{"formula": "fct CoPt", "case": "-2.4% [110] uniaxial strain", "xc": "BEEF-vdW", "remark": "without LO-TO splitting", "highest Γ-point phonon frequency [1/cm]": 207}
{"formula": "Zr2MoAu", "sg": "Fm-3m, No. 225", "case": "biaxial ε∥ = +2%, (001) plane", "xc": "DFT-r2SCAN", "remark": "without LO-TO splitting", "highest Γ-point phonon frequency [1/cm]": 200}
{"formula": "ZnAlAsO", "sg": "Pca21", "xc": "SevenNet-l3i5 (machine-learned potential)", "remark": "without LO-TO splitting", "highest Γ-point phonon frequency [1/cm]": 559}
{"formula": "ordered Hg0.5Zn0.5S", "sg": "Pna21, No. 33", "case": "+2% (001) biaxial strain, out-of-plane dimension fixed", "xc": "Stillinger-Weber (force field)", "remark": "without LO-TO splitting", "highest Γ-point phonon frequency [1/cm]": 425}
{"formula": "Zr3CoNi2Si3", "sg": "P-62m, No. 189", "xc": "PET-OMat-S (machine-learned potential)", "remark": "without LO-TO splitting", "highest Γ-point phonon frequency [1/cm]": 319}
{"formula": "cristobalite-type PNO", "sg": "I212121, No. 24", "xc": "PET-MAD-S 1.6 (machine-learned potential)", "remark": "without LO-TO splitting", "highest Γ-point phonon frequency [1/cm]": 1249}
{"formula": "Na2MgSnSe4", "sg": "I-4", "xc": "MACE-MPA-0 (machine-learned potential)", "remark": "doubtful: it relaxed to a cell whose proportions differ from the given one's by over 8%; without LO-TO splitting", "highest Γ-point phonon frequency [1/cm]": 257}
{"formula": "zirconium disulphide", "sg": "R-3m, No. 166", "case": "+1% (0001) biaxial strain, out-of-plane dimension fixed", "measured": "unstrained ZrS2 (P-3m1): highest zone-centre phonon = 335 cm⁻¹ (Raman at room temperature)", "xc": "rVV10", "remark": "without LO-TO splitting", "highest Γ-point phonon frequency [1/cm]": 324}